| formula | space group | case | theory | remark | result | observed |
|---|---|---|---|---|---|---|
| Co$_2$Pd | P-3m1 | biaxial ε$_∥$ = -2%, (0001) plane | PBEsol | - | near-Fermi-level density of states (DOS, window half-width ≈ 0.2 eV) 0.800 states/eV per atom; ⟨v$_F$⟩ 4.034 10⁵ m/s; spin polarization near the Fermi level -55.78 %; largest local spin magnetic moment μ$_{spin}$ 1.725 Bohr magnetons; total energy per atom referenced to zero strain 14.61 meV per atom; mean in-plane normal stress in the tension-positive convention -10.16 GPa | - |
| IrBiS | Pmn21 | - | r2SCAN+rVV10 | doubtful: it includes the strain energy of another functional's geometry | enthalpy of formation -0.34 eV/atom | - |
| CuBiSeCl$_2$ | Cmcm | ε$_{biax}$ = +2.4% in the (001) plane, all other strains zero | r2SCAN+D3(BJ) | - | total energy per atom referenced to zero strain 5.564 meV per atom; mean in-plane normal stress in the tension-positive convention 1.731 GPa | - |
| Pt3S4Se2 | P-3m1 | -1.5% biaxial strain in the (0001) plane | rVV10 | - | volume per atom 20.0 Å3/atom | - |
| VNbO$_4$ | P-4m2 | - | SCAN | - | near-Fermi-level density of states (DOS, window half-width ≈ 0.2 eV) 0.049 states/eV per atom; spin polarization near the Fermi level 69.67 %; largest local spin magnetic moment μ$_{spin}$ 1.812 Bohr magnetons | - |
| Ga$_5$AlN$_6$ | R3 | - | PBEsol | - | enthalpy of formation -0.77 eV/atom | - |
| Ti$_4$TaGa$_4$Al | C2/m | - | PBE | - | volume per atom 16.0 Å3/atom | - |
| B2 cobalt monoaluminide | - | - | SevenNet-0 (machine-learned potential) | without LO-TO splitting | highest-frequency Γ mode without LO–TO splitting 247 cm⁻¹ | - |
| Pt$_3$TeSe$_5$ | P31m | [11-20] axis strained uniaxially by +1.5% | rev-vdW-DF2 | - | mean ε$_{trans}$ -0.589 % | - |
| Al$_3$V$_3$N$_8$ | P-6 | - | PBEsol | - | volume per atom 12.4 Å3/atom | - |
| ordered In$_{0.5}$Al$_{0.5}$Sn$_2$O | P-6m2 | - | vdW-DF2 | - | total density of states (TDOS) at E$_F$ 0.426 states/eV per atom | - |
| CuPb$_4$Se$_4$S$_4$ | R3m | biaxial ε$_∥$ = +2.4%, (0001) plane | PET-MAD-S 1.6 (machine-learned potential) | - | volume per atom 27.3 Å3/atom | - |
| tsumoite (bismuth monotelluride) | - | - | PET-MAD-S 1.6+D3(BJ) (machine-learned potential) | - | volume per atom 34.8 Å3/atom | volume 33.94 Å³/atom (diffraction) |
| ZrNbO$_4$ | P2$_1$/m | - | SCAN | doubtful: it includes the strain energy of another functional's geometry | enthalpy of formation -3.20 eV/atom | - |
| ordered Ba$_{0.5}$Sr$_{0.5}$TiO$_3$ | P4/mmm | P4/mmm-ordered, unlike-pair fraction 67% | HSE06 | doubtful: it includes the strain energy of another functional's geometry | total energy with respect to the Fm-3m-ordered phase -3.232 meV per atom | - |
| TiMoC | P31m | keeping the HfMoC lattice | PBEsol | - | average nearest-neighbor distance ⟨d$_{NN}$⟩ 2.161 Å; avg. NN distance at the Ti site (3 neighbors) 2.185 Å | - |
| K$_3$ClBr$_2$ | P-6m2 | - | PBEsol | without LO-TO splitting | highest-frequency Γ mode without LO–TO splitting 173 cm⁻¹ | - |
| lead ferrotantalate | P4/mmm | - | PBEsol | - | D$_{calc}$ 9.893 g/cm³; average nearest-neighbor distance ⟨d$_{NN}$⟩ 2.108 Å; lattice parameter a 3.951 Å; lattice parameter c 8.036 Å; avg. NN distance at the Ta site (6 neighbors) 1.977 Å | - |
| Ba2Pd4PAs3 | P4mm | -1% biaxial strain in the (110) plane | PET-OMat-S (machine-learned potential) | - | volume per atom 22.2 Å3/atom | - |
| ordered PbHf$_{0.5}$Ti$_{0.5}$O$_3$ | P4mm | - | PBE | - | bulk modulus B$_0$ 100 GPa | - |
| W$_2$TaReS$_8$ | P-6m2 | [11-20] axis strained uniaxially by +2% | PBE+D3(BJ) | - | volume per atom 17.9 Å3/atom | - |
| Li$_{12}$Au$_4$SO$_{11}$ | Amm2 | [010] axis strained uniaxially by -0.75% | PET-MAD-S 1.6 (machine-learned potential) | - | total energy per atom referenced to zero strain 0.179 meV per atom; σ (uniaxial, tension positive) -0.711 GPa | - |
| InGa$_2$BN$_4$ | P3m1 | at p = 12 GPa | LAK | - | calculated lowest direct band-gap energy E$_{dir}$ 1.666 eV | - |
| tantalum(III) nitride | P-62m | - | PBE | - | near-Fermi-level density of states (DOS, window half-width ≈ 0.2 eV) 0.098 states/eV per atom | - |